At the r²SCAN level, LiTaTe$_2$ (P6$_3$/mmc) shows an elastic modulus C$_{13}$ of 32.54 GPa, an elastic modulus C$_{33}$ of 81.03 GPa, an elastic modulus C$_{44}$ of 33.48 GPa, a Poisson's ratio (Voigt–Reuss–Hill average) of 0.231, a v$_L$ (polycrystal) of 3.602 km/s and an isotropic aggregate V$_S$ of 2.129 km/s.
According to MACE-MPA-0 (machine-learned potential), Fe$_2$Co$_5$Zn (I4/mmm) has a heat of formation of 0.00 eV atom⁻¹.
According to PBEsol, LaOsAl4 (Pmma) has a heat of formation of -0.50 eV atom⁻¹.
According to rMGGAC, Co$_2$Al$_3$ (P$\bar{3}$m1) (+2% (11$\bar{2}$0) biaxial strain) has a D(E) averaged from about 0.2 eV below to about 0.2 eV above E$_F$ of 0.810 states/eV per atom.
At the GW (G₀W₀@r2SCAN) level, chalcopyrite CuGaS$_2$ (+1.5% uniaxial deformation along [100]) shows a calculated lowest direct bandgap of 1.638 eV. In experiments on unstrained CuGaS2 (chalcopyrite, I-42d), the band gap is 2.43 eV.
At the TM level, FeIrAs (P$\bar{6}$2m) (lattice parameters set to FeCoAs values) shows a net spin moment of 0.69 μB/atom.
According to r²SCAN, Zn6STe5 (P3m1) (+3% biaxial strain in the (10-10) plane) has a strain energy of 14.38 meV/atom and an avg. in-plane stress (+ = tension) of 2.785 GPa.
At the PBEsol level, AgCuF$_6$ (R$\bar{3}$) shows a heat of formation of -1.19 eV atom⁻¹.
According to r²SCAN, TiAu$_6$Zn (P4/mmm) (remark: doubtful: it relaxed to a cell whose proportions differ from the given one's by over 8%) has a net spin moment of 0.22 μB/atom.
At the PBEsol level, Ruddlesden-Popper Sr$_2$TiO$_4$ (I4/mmm) shows a lowest zone-center optical phonon frequency (negative if imaginary) of 114.1 1/cm, an average ε$_∞$ of 5.053, a long-wavelength index of refraction (isotropic average) of 2.248 and a birefringence n$_∥$ − n$_⊥$ relative to the optic axis of -0.069. In experiments on Sr2TiO4 (I4/mmm), the electronic permittivity is 4.5 (powder, infrared reflectivity fit).
At the PBEsol level, Ca$_2$CrSbO$_6$ (C2/m) (↑↑ spin arrangement) shows a net spin moment of 0.30 μB/atom. Experiment gives Ca2CrSbO6 (P21/c) a saturation moment per atom of 0.235 μB (polycrystal, 2 K, magnetization).
According to PET-OMAD-S (machine-learned potential), SrMoWS$_6$ (C2/c) has a V/N of 23.0 A^3/atom.